{"formula": "beta-copper monoiodide", "sg": "P6_3mc", "case": "H_{i}×, 36 atoms/cell", "xc": "GFN1-xTB (tight binding)", "calculated maximum gap around the Fermi energy [eV]": 2.534, "calculated gap between the highest occupied and lowest unoccupied levels [eV]": 0.000, "measured": "undoped CuI (sphalerite, F-43m): band gap 2.95 eV (298 K, direct)"}
{"formula": "InSbSTe2", "sg": "R3m", "case": "As_{Te} (6-fold site), 1 in every 14 substituted", "xc": "PBE+D3(BJ)", "calculated maximum gap around the Fermi energy [eV]": 0.246, "calculated gap between the highest occupied and lowest unoccupied levels [eV]": 0.000}
{"formula": "Al3P2As", "sg": "P3m1", "xc": "HSE06", "calculated maximum gap around the Fermi energy [eV]": 2.079, "calculated gap between the highest occupied and lowest unoccupied levels [eV]": 2.079}
{"formula": "Al2SeS", "sg": "P-6m2", "xc": "HSE06", "calculated maximum gap around the Fermi energy [eV]": 1.912, "calculated gap between the highest occupied and lowest unoccupied levels [eV]": 1.912}
{"formula": "Cd3TeO6", "sg": "P21/c", "xc": "TPSS", "calculated maximum gap around the Fermi energy [eV]": 0.785, "calculated gap between the highest occupied and lowest unoccupied levels [eV]": 0.785}
{"formula": "In8Se5S3", "sg": "Pm", "case": "S_{Se}× (site 1 of 5), 32 atoms/cell", "xc": "r2SCAN+D3(BJ)-ATM", "calculated maximum gap around the Fermi energy [eV]": 0.935, "calculated gap between the highest occupied and lowest unoccupied levels [eV]": 0.935}
{"formula": "Mg3ZnO4", "sg": "Pm-3m", "case": "neutral Mg vacancy, 32-atom cell", "xc": "RPBE", "remark": "doubtful: the moment doesn't fit the electron count, so bands are partly filled on this k-mesh", "calculated maximum gap around the Fermi energy [eV]": 2.860, "calculated gap between the highest occupied and lowest unoccupied levels [eV]": 0.000}
{"formula": "InGa2N3", "sg": "Cm", "case": "Al_{In} (site 1 of 2), 1 in every 4 substituted", "xc": "HSE06@PBE", "calculated maximum gap around the Fermi energy [eV]": 2.177, "calculated gap between the highest occupied and lowest unoccupied levels [eV]": 2.177}
{"formula": "HfZr3O8", "sg": "I-42m", "case": "F_{i}×, 24 atoms/cell", "xc": "PBE", "calculated maximum gap around the Fermi energy [eV]": 2.530, "calculated gap between the highest occupied and lowest unoccupied levels [eV]": 1.248}
{"formula": "Sb4SeSTe4", "sg": "P1", "xc": "RPBE", "calculated maximum gap around the Fermi energy [eV]": 0.402, "calculated gap between the highest occupied and lowest unoccupied levels [eV]": 0.402}
{"formula": "wurtzite cadmium monosulfide", "sg": "P6_3mc", "case": "Au_{Cd}, 1 in every 18 substituted", "xc": "PBEsol", "calculated maximum gap around the Fermi energy [eV]": 0.698, "calculated gap between the highest occupied and lowest unoccupied levels [eV]": 0.000, "measured": "undoped CdS (P63mc): band gap 2.4 eV (bulk)"}
{"formula": "Zn2AsBr", "case": "Se_{As} in a sheet, 1 in every 9 substituted", "xc": "LDA", "calculated maximum gap around the Fermi energy [eV]": 0.323, "calculated gap between the highest occupied and lowest unoccupied levels [eV]": 0.000}
{"formula": "ScInAlN3", "sg": "P3m1", "case": "Al_{In}×, 24 atoms/cell", "xc": "r2SCAN", "calculated maximum gap around the Fermi energy [eV]": 1.999, "calculated gap between the highest occupied and lowest unoccupied levels [eV]": 1.999}
{"formula": "Sc3InAl2N6", "sg": "C2", "case": "V_{Al}× (site 2 of 2), 36 atoms/cell", "xc": "SCAN", "remark": "doubtful: the moment doesn't fit the electron count, so bands are partly filled on this k-mesh", "calculated maximum gap around the Fermi energy [eV]": 1.556, "calculated gap between the highest occupied and lowest unoccupied levels [eV]": 0.000}
{"formula": "KMgP", "sg": "P4/nmm", "case": "V_{Mg}×, 24 atoms/cell", "xc": "r2SCAN", "remark": "doubtful: the moment doesn't fit the electron count, so bands are partly filled on this k-mesh", "calculated maximum gap around the Fermi energy [eV]": 1.884, "calculated gap between the highest occupied and lowest unoccupied levels [eV]": 0.000}
{"formula": "2H-indium monoarsenide", "case": "As_{In}×, biaxial ε_∥ = -3% on (0001), 36 atoms/cell", "xc": "PBE", "calculated maximum gap around the Fermi energy [eV]": 0.230, "calculated gap between the highest occupied and lowest unoccupied levels [eV]": 0.230, "measured": "InAs (wurtzite, P63mc): band gap 0.48 eV (nanostructure, 10 K, polarized photocurrent spectroscopy)"}